Within hybrid DFT (HSE06), SiGe3O8 [P1] is found to have an average distance from Ge to its 4 nearest neighbors of 1.736 angstrom.
Within DFT (LDA), NaNCO [R3m] (at 7.5 GPa) is found to have a hole effective mass mh* harmonically averaged over directions of 1.867 m_0.
Within PET-OMAD-S (machine-learned potential), Al5GaP3Sb3 [Pmm2] is found to have a V/N of 24.2 Å³ per atom.
Cd2Pb4S3Se3 [C2/m] (uniaxially strained by +1.5% along [010]) was studied in PET-OMat-S (machine-learned potential), where its lowest ω_opt(Γ) (< 0 if imaginary) equals -44.82 cm^-1.
KTlRb2H4 [Cmmm] (in the CsRb2KH4 lattice) was studied in rev-vdW-DF2 (remark: without LO-TO splitting), where its highest optical phonon frequency at Γ equals 720 cm^-1.
CaY2Ag2Au [I4mm] was studied in DFT (LDA), where its density of states within about 0.4 eV of the Fermi energy equals 0.696 states/eV per atom.
Within vdW-DF, Cd2Zn5S7 [R3m] is found to have an E_f of -0.93 eV per atom.
1T-HfSe2 [P-3m1] was studied in r2SCAN+D3(BJ), where its lowest ω_opt(Γ) (< 0 if imaginary) equals 105.6 cm^-1, its Tr(κL)/3 at 300 K equals 8.585 W/mK, its lattice thermal conductivity perpendicular to the c axis at 300 K equals 11.96 W/mK and its directionally averaged lattice thermal conductivity at 300 K without isotope scattering equals 8.678 W/mK.
GaCuNb4 [I422] was studied in DFT (r2SCAN), where its density of states within about 0.2 eV of the Fermi energy equals 0.754 states/eV per atom.
AuRbO2 [C2/m] was studied in PBEsol+D3(BJ), where its V/N equals 17.2 Å³ per atom. Experiment gives AuRbO2 (Cmcm) a volume of 20.89 Å³/atom (diffraction).
Within hybrid DFT (HSE06), BiCa2K2As [P4mm] ((001)-plane biaxial strain: -0.75%) is found to have a calculated band-gap energy of 1.62 eV.
Within HSE06+D3, AlAsSiSe [P3m1] (-1% uniaxial strain along [11-20]) is found to have a length of lattice vector a of 3.703 angstrom, a lattice parameter c of 8.191 angstrom, a mass density of 3.589 g cm⁻³, an average distance from each atom to its closest neighbor of 2.399 angstrom, a shortest Al–neighbor distance in the first coordination shell of 2.415 angstrom and a longest Al–neighbour distance in the first coordination sphere of 2.427 angstrom.
Within PET-OMat-S (machine-learned potential), Ru2CaGeAs [I4mm] ((100)-plane biaxial strain: -0.5%) (remark: without LO-TO splitting) is found to have a highest optical phonon frequency at Γ of 279 cm^-1.
chalcopyrite AlAgSe2 (P = 0.5 GPa) was studied in DFT (r2SCAN), where its V/N equals 24.4 Å³ per atom. When AlAgSe2 (I-42d) at ambient pressure is measured, the volume is 23.83 Å³/atom (diffraction).
Within r2SCAN-L, Cs4KNaAt6 [C2/m] is found to have an electron effective mass of 0.31 m_0.
GaIrHfMg [F-43m] was studied in hybrid DFT (HSE06), where its density of states within about 0.2 eV of the Fermi energy equals 0.318 states/eV per atom and its mean Fermi speed equals 5.371 10⁵ m/s.